Simulation summary

- Sr2CaPt4Ga3 (P-4m2, #115), neutral Pt vacancy (site 1 of 3), calculated in a cell of 30 atoms: DFT (PBEsol) density of states within about 0.4 eV of the Fermi level 0.481 states/eV per atom
- Ta4SnC2As (P-6m2, #187), neutral Sn-on-As antisite defect, pure-element reservoirs, 32-atom supercell: HSE06 hybrid DFT (remark: doubtful: it includes the strain energy of another functional's geometry) formation energy 2.09 eV
- LuNiAl2(001) slab (Cmcm, #63), thickness t = 10.2 Å: DFT (PBEsol) work function 4.05 eV
- V4ZnC2S (P-6m2, #187): PET-MAD-S 1.6 (machine-learned potential) formation energy -0.65 eV per atom
- HgZn3Se4 (P3m1), (11-20) surface, 6.1 Å film: r2SCAN meta-GGA surface energy 0.30 J/m²
- La2AgGa10 (C2/m, #12): r2SCAN meta-GGA density of states within about 0.4 eV of the Fermi level 0.276 states/eV per atom
- orthorhombic cadmium diphosphide, Br substitutional on P (site 2 of 2), 1-in-16 replacement: r2SCAN meta-GGA substitution energy 0.26 eV
- TiTaMo3 (Fmm2), (110) surface, 10.4 Å film: DFT (PBEsol) work function 3.94 eV
- InGa3TeSe3 (Cm), sheet, 1 layer: HSE06+D3 (remark: doubtful) electron affinity 3.93 eV
- MoP (molybdenum monophosphide) (P3m1, #156), Au substitutional on Mo, 1-in-18 replacement: rev-vdW-DF2 (remark: doubtful: it includes the strain energy of another functional's geometry) substitution energy 3.49 eV
- YNbN2(100) slab (Pnma, #62), thickness t = 8.4 Å: HSE06 hybrid DFT calculated smallest direct gap 0.483 eV
- MgSnC2O6 (R-3, #148), Al substitutional on C, 1-in-14 replacement: B1WC calculated widest gap near the Fermi level 3.701 eV, calculated gap between filled and empty levels 0.518 eV, net spin moment of the cell 1 μB, largest spin moment on one atom 0.123 μB
- CdZnSSe (Pm), (010) surface, 14.1 Å film: vdW-DF-cx ionization energy 5.72 eV
- TiCu2Al (Fm-3m, #225): HISS density of states within about 0.2 eV of the Fermi level 0.312 states/eV per atom, mean Fermi velocity 6.864 10⁵ m/s
- Ge8S3Se5 (P1), neutral O interstitial, 32-atom cell, from the pure elements: rVV10 formation energy -0.80 eV
- La2Pd4ZnAl3 (C222, #21), Ba substitutional on La, 1-in-8 replacement: HSE06 hybrid DFT (remark: doubtful: it relaxed to a cell whose proportions differ from the given one's by over 8%) density of states within about 0.4 eV of the Fermi level 0.486 states/eV per atom
- Co2ZnSi (P4/mmm, #123): r²SCAN+rVV10 formation energy -0.28 eV per atom
- Ti3MoCo2Si2Ge (Pm, #6): BEEF-vdW formation energy -0.66 eV per atom
- alpha-germanium(II) telluride, Fe substitutional on Ge, 6.25% Fe doping: r²SCAN+rVV10 calculated widest gap near the Fermi level 0.394 eV, calculated gap between filled and empty levels 0.394 eV; vs measured: undoped GeTe (R3m): optical gap = 0.8 eV (crystalline, approximate absorption edge, probably Burstein-shifted above the true gap)
- LaAu (Pnma, #62): r²SCAN+D3(BJ)-ATM calculated band gap 0.00 eV
- La3Ir8In (R3m, #160), Sn substitutional on In, 1-in-4 replacement: HSE06 hybrid DFT density of states within about 0.4 eV of the Fermi level 0.672 states/eV per atom
- SrRh6Ge3Si (P-6m2, #187), neutral Ge vacancy, calculated in a cell of 33 atoms: r2SCAN meta-GGA mean outward shift of the defect site's first shell of neighbours 0.036 Å, largest shift of a host atom 0.143 Å
- In2SiS3 (P-1, #2), 2D sheet, 3-layer-thick film: rVV10 hole mass (harmonic mean over directions) 2.318 m_e
- In7P5Sb2 (P1), neutral P vacancy (site 4 of 5), 28-atom cell, from the pure elements: PBEsol+D3 (remark: doubtful: it includes the strain energy of another functional's geometry) formation energy 2.38 eV
- Mg3ZnO4 (C2/m, #12), neutral interstitial Zn, calculated in a cell of 32 atoms: HSE06 hybrid DFT calculated widest gap near the Fermi level 2.845 eV, calculated gap between filled and empty levels 1.533 eV
- Ag5Cu4(010) slab (Fmm2, #42), thickness t = 5.9 Å: SCAN+rVV10 density of states within about 0.2 eV of the Fermi level 0.341 states/eV per atom
- double perovskite lanthanum zinc titanate, Cl substitutional on O (site 3 of 3), 1-in-24 replacement: DFT (PBEsol) calculated widest gap near the Fermi level 3.043 eV, calculated gap between filled and empty levels 0.000 eV; vs measured: undoped La2ZnTiO6 (P21/c): band gap = 3.9 eV (powder, diffuse reflectance)
- In2Ga2BAs5(100) slab (I-4m2, #119), thickness t = 7.9 Å: HSE06 hybrid DFT electron affinity 4.15 eV
- Pt4Cu (I4/m, #87): DFT (PBEsol) density of states within about 0.2 eV of the Fermi level 1.264 states/eV per atom, shear modulus (Hill average) 71.42 GPa, Young's modulus (Hill average) 196.5 GPa, elastic constant C11 337.7 GPa, elastic constant C12 216.8 GPa, elastic constant C13 237.2 GPa
- Y8CSe3S4 (R-3m, #166), neutral Y vacancy (next to 3 S and 3 Se), pure-element reservoirs, 32-atom supercell: r²SCAN+SOC (remark: doubtful: it includes the strain energy of another functional's geometry) formation energy 1.15 eV
- Ag3In (C2/m), Ga substituting for In, 1 in 8: r2SCAN meta-GGA substitution energy 0.31 eV
- Zr3PdNi3P4 (Pm, #6): r2SCAN meta-GGA mean distance from Zr to its 11 nearest neighbours 2.797 Å